{"compound": "triclinic lithium molybdenum sulfide (LiMoS2)", "space_group": "P-1, triclinic", "system": "neutral antisite sulfur on the lithium sublattice (SLi) (site 2 of 2), simulation box of 32 atoms", "method": "DFT (PBEsol)", "theoretical widest band gap in the vicinity of the Fermi level [eV]": 0.926, "theoretical energy gap between occupied and unoccupied states [eV]": 0.000}
{"compound": "Sr2PbO4-type cadmium stannate", "system": "ruthenium-on-tin substitution (RuSn), 1 out of 4", "method": "DD-r2SCANH", "remark": "doubtful", "theoretical widest band gap in the vicinity of the Fermi level [eV]": 2.130}
{"compound": "tetragonal barium bismuth oxide (Ba5Bi2O2)", "space_group": "P4/mmm, tetragonal", "method": "hybrid DFT (HSE06)", "theoretical widest band gap in the vicinity of the Fermi level [eV]": 0.729, "theoretical energy gap between occupied and unoccupied states [eV]": 0.729}
{"compound": "hexagonal lanthanum fluorosulfide (LaSF)", "space_group": "P63/mmc, hexagonal", "system": "neutral sulfur interstitial (S_i), simulation box of 24 atoms", "method": "EV93", "theoretical widest band gap in the vicinity of the Fermi level [eV]": 2.152, "theoretical energy gap between occupied and unoccupied states [eV]": 2.152, "observed": "undoped LaSF (P4/nmm): optical gap 2.8 eV (at an unstated temperature)"}
{"compound": "BaCu4Se3", "space_group": "Cmcm", "system": "neutral Se vacancy (3-fold site), 32-atom cell", "method": "TM", "theoretical widest band gap in the vicinity of the Fermi level [eV]": 0.307, "theoretical energy gap between occupied and unoccupied states [eV]": 0.307}
{"compound": "Ca3SbBr3", "space_group": "Pm-3m", "system": "neutral Br vacancy, 28-atom cell", "method": "DD-RSH-CAM", "theoretical widest band gap in the vicinity of the Fermi level [eV]": 1.486, "theoretical energy gap between occupied and unoccupied states [eV]": 1.421, "net spin magnetisation per cell [Bohr magnetons]": 1, "maximum spin magnetic moment on a single atom [Bohr magnetons]": 0.039}
{"compound": "cubic magnesium chromium telluride (MgCr2Te4)", "space_group": "Fd-3m, cubic", "method": "r2SCANh", "theoretical widest band gap in the vicinity of the Fermi level [eV]": 0.754, "theoretical energy gap between occupied and unoccupied states [eV]": 0.754, "maximum spin magnetic moment on a single atom [Bohr magnetons]": 3.383}
{"compound": "stibnite antimony trisulfide", "space_group": "Pnma, orthorhombic", "method": "DFT-LDA", "theoretical widest band gap in the vicinity of the Fermi level [eV]": 1.152, "theoretical energy gap between occupied and unoccupied states [eV]": 1.152, "observed": "band gap 1.7 eV (orthorhombic, 300 K)"}